Simulation summary

| Formula | Space group | Case | Functional | Remark | Result | experiment |
|---|---|---|---|---|---|---|
| K8Au4P2BiSb | Imm2 | - | DFT-PBEsol | - | enthalpy of formation -0.44 eV/atom | - |
| Ag<sub>4</sub>Zn<sub>5</sub>Al | #123 | - | DFT-PBEsol | - | mean atomic volume 15.3 A^3/atom | - |
| NbIrCuAl | #216 | - | DFT-r2SCAN | - | enthalpy of formation -0.57 eV/atom | - |
| HfNbNiGe2 | C2/m | - | DFT-r2SCAN | - | enthalpy of formation -0.62 eV/atom | - |
| fluorite NpO<sub>2</sub> | - | - | HISS | - | largest on-site spin moment 2.675 Bohr magnetons | - |
| GaAlSb<sub>2</sub> (100) surface | #31 | t<sub>film</sub> = 4.3 Å | evGW0@r²SCAN | - | theoretical E<sub>g</sub>^dir 2.950 eV | - |
| CsLiCu<sub>2</sub>Br<sub>4</sub> (100) surface | #23 | t<sub>film</sub> = 9.8 Å | DFT (LDA) | doubtful: it includes the strain energy of another functional's geometry | specific surface energy 0.26 J/m2 | - |
| Ni<sub>3</sub>V<sub>2</sub>O<sub>8</sub> | #64 | - | DFT (LDA) | - | largest on-site spin moment 1.451 Bohr magnetons | ordered moment 2.28 μB (single crystal, for Ni, 0.1 K, single-crystal neutron diffraction) |
| Hf<sub>3</sub>S<sub>4</sub>Te<sub>2</sub> | #12 | 2D slab, 2-layer slab | rev-vdW-DF2 | - | energy of cleavage 0.28 J/m2 | - |
| Ta<sub>4</sub>Ir<sub>5</sub>Zn (101) surface | #123 | t<sub>film</sub> = 11.4 Å | DFT-r2SCAN | - | specific surface energy 2.89 J/m2 | - |
| BaPtBi<sub>3</sub> (010) surface | #31 | t<sub>film</sub> = 19.6 Å | vdW-DF3-opt2 | - | work function Φ 3.43 eV | - |
| Rb<sub>2</sub>K<sub>2</sub>BeAs<sub>2</sub> | #166 | - | r²SCAN+D4+SOC | doubtful: it includes the strain energy of another functional's geometry | enthalpy of formation -0.53 eV/atom | - |
| Ti<sub>2</sub>Mo (001) surface | #139 | t<sub>film</sub> = 9.4 Å | DFT-r2SCAN | - | average nearest-neighbor distance 2.671 Å; vertical distance between the film's topmost and bottommost nuclei 7.528 Å; shortest interatomic distance 2.646 Å | - |
| MnCo<sub>2</sub>Ga<sub>4</sub> | #123 | neutral B at an interstitial site, supercell of 28 atoms | SOGGA11 | doubtful | total magnetic moment per cell 1.756 Bohr magnetons | - |
| Rb<sub>2</sub>VF<sub>2</sub>Cl<sub>4</sub> (110) surface | #12 | t<sub>film</sub> = 16.8 Å | DFT-r2SCAN | - | E<sub>vac</sub> − E<sub>CBM</sub> 5.23 eV | - |
| YIr<sub>2</sub>GaSi | #129 | Lu atom occupying an Y lattice site, 1 in every 8 substituted | DFT-HSE06 | - | DOS within ~0.4 eV of E<sub>F</sub> 0.327 states/eV per atom | - |
| NiCr<sub>2</sub>TiO<sub>6</sub> | #146 | - | DFT-HSE06 | - | theoretical maximum bandgap in the neighbourhood of the Fermi energy 3.880 eV; theoretical energy separation between the highest filled and lowest empty states 3.880 eV; largest on-site spin moment 2.627 Bohr magnetons | - |
| Pt<sub>4</sub>Ag (110) surface | #12 | t<sub>film</sub> = 7.8 Å | DFT-r2SCAN | - | DOS within ~0.2 eV of E<sub>F</sub> 1.443 states/eV per atom | - |
| Si<sub>3</sub>C | #63 | - | DFT-PBEsol | - | DOS within ~0.4 eV of E<sub>F</sub> 0.194 states/eV per atom | - |
| PtGe<sub>2</sub> (111) surface | #225 | t<sub>film</sub> = 10.4 Å | DFT-r2SCAN | - | work function Φ 4.47 eV | - |
| K<sub>2</sub>SrZn<sub>2</sub>S<sub>4</sub> | #12 | neutral vacancy on the K sublattice, supercell of 27 atoms | DD-RSH-CAM | - | theoretical energy separation between the highest filled and lowest empty states 0.000 eV | - |
| hexagonal Al1 Mn1 S7 Y3 | P63 | P_S center (site 3 of 3), site fraction 1/14 | DFT-PBEsol | not the ground state; doubtful: the moment doesn't fit the electron count, so bands are partly filled on this k-mesh | total magnetic moment per cell 8.5 Bohr magnetons; largest on-site spin moment 3.617 Bohr magnetons | - |
| ZrTa<sub>2</sub>Fe<sub>3</sub> | #123 | - | DFT-r2SCAN | - | DOS within ~0.2 eV of E<sub>F</sub> 0.631 states/eV per atom; degree of spin polarisation around E<sub>F</sub> 41.53 %; largest on-site spin moment 1.443 Bohr magnetons | - |
| V<sub>3</sub>S<sub>4</sub> | #176 | - | DFT-HSE06 | - | theoretical VBM–CBM gap 0.00 eV | - |
| Ce<sub>2</sub>Cu<sub>2</sub>O<sub>2</sub>TeS | #74 | - | DFT-PBEsol | - | largest on-site spin moment 0.900 Bohr magnetons; ΔH<sub>mix</sub> relative to CeCuOTe (P4/nmm) and CeCuOS (P4/nmm) 23.14 meV atom⁻¹ | - |
| Cu<sub>2</sub>In<sub>2</sub>Sb (010) surface | #12 | t<sub>film</sub> = 11.5 Å | PET-MAD-S 1.6 (machine-learned potential) | - | specific surface energy 0.63 J/m2 | - |
| LiCu<sub>4</sub>Zn<sub>4</sub> | #139 | - | DFT-r2SCAN | - | enthalpy of formation -0.10 eV/atom | - |
| Cs<sub>2</sub>Al<sub>2</sub>P<sub>2</sub>S (010) surface | #12 | t<sub>film</sub> = 4.0 Å | DFT-PBEsol | - | E<sub>vac</sub> − E<sub>CBM</sub> 1.78 eV | - |
| Y<sub>2</sub>Fe<sub>3</sub>Si | #194 | - | DFT-PBEsol | - | net magnetization 0.67 μB/atom | - |
| La<sub>2</sub>InGa | #123 | Sn atom occupying a Ga lattice site, 1 in every 8 substituted | DFT-PBEsol | - | energy of substitution -0.34 eV | - |
| Ca<sub>2</sub>Ru<sub>3</sub>O<sub>8</sub> | #12 | - | DFT-r2SCAN | - | mean atomic volume 12.4 A^3/atom | - |
| SrRuO3 | P63/mmc | - | DFT-r2SCAN | - | enthalpy of formation -2.04 eV/atom | - |